Sr2AsCl in R-3m / BEEF-vdW / ΔH_f -1.78 eV per atom
monoclinic Zn3Pb5S8 in Pm / PET-OMAD-S (machine-learned potential) / lowest optical phonon frequency at Γ (imaginary shown as negative) 14.73 cm⁻¹
cubic TiFe4Ir in F-43m / PBEsol / V/N 11.9 Å3/atom
tetragonal Zr2Fe2GeSb in I-42d / MACE-MPA-0 (machine-learned potential) (remark: without LO-TO splitting) / highest optical phonon frequency at Γ 212 cm⁻¹
TiCu2Al in P63/mmc / HSE06 / calculated E_g 0.00 eV
monoclinic Y2Re2CSi2 in C2/m / PBEsol / V/N 16.7 Å3/atom
VSn2Se6 in C2/m, +2% uniaxial strain along [010] / PBEsol+SOC / calculated E_g 0.00 eV
rhombohedral PdAuSn6 in R-3 / HSE06 / ΔH_f -0.10 eV per atom
rhombohedral MoPd in R-3m / optB88-vdW (remark: doubtful: it includes the strain energy of another functional's geometry) / ΔH_f 0.09 eV per atom
monoclinic ordered Cd0.25Zn0.75O in Cm, keeping the MgZn3O4 lattice / HSE06@PBE / calculated E_g 2.11 eV [experimental value: Cd0.25Zn0.75O (alloy, P63mc): band gap 2.46 eV (film, near-band-edge luminescence)]
triclinic C16H4F10N4 in P-1, external pressure of 1 GPa / rVV10 / m_e* 2.83 m_0
monoclinic ordered Ba2AuAs0.5P0.5 in P2/m / TASK (remark: doubtful) / m_e* 0.37 m_0